Simulation summary

Task: estimate the BLYP result for H₆OsSr₂ (Fm-3m).
Answer: calculated largest gap near EF 2.522 eV and calculated occupied-unoccupied gap 2.522 eV

Q: What does SOGGA11-X give for a tellurium-for-selenium substitution (TeSe) in alpha-BiClO₃Se (1 out of 4)?
A: The calculated largest gap near EF is 6.343 eV and the calculated occupied-unoccupied gap is 6.343 eV.

In the lab, undoped Ag3PS4 (Pmn21) shows a band gap of 2.43 eV (powder, diffuse reflectance).
Q: What does DFT-HSE06 give for a tantalum-for-silver substitution (TaAg) (site 1 of 2) in silver thiophosphate (Ag₃PS₄) (Pmn2₁) (1 out of 12)?
A: The calculated largest gap near EF is 1.235 eV and the calculated occupied-unoccupied gap is 1.235 eV.

Task: estimate the TM result for P₂RbS₇V (C2).
Answer: calculated largest gap near EF 0.543 eV and calculated occupied-unoccupied gap 0.543 eV

Q: What does r2SCANh give for Cd₈S₃Se₃Te₂ (Pm)?
A: The calculated largest gap near EF is 1.375 eV and the calculated occupied-unoccupied gap is 1.375 eV.

Q: What does DD-r2SCANH give for a tellurium-for-sulfur substitution (TeS) (site 2 of 2) in ordered Cd₀.₅Hg₀.₅S (Pmc2₁) (1 out of 16)?
A: The calculated largest gap near EF is 1.381 eV and the calculated occupied-unoccupied gap is 1.381 eV.

Task: estimate the DFT-HSE06 result for GaIn₅Sb₆ (Pmm2).
Answer: calculated largest gap near EF 0.295 eV and calculated occupied-unoccupied gap 0.295 eV

Task: estimate the DFT-HSE06 result for a magnesium-for-gallium substitution (MgGa) (site 2 of 3) in As₂Ga₃In₂P₃ (Cm) (1 out of 9).
Answer: calculated largest gap near EF 1.062 eV and calculated occupied-unoccupied gap 0.000 eV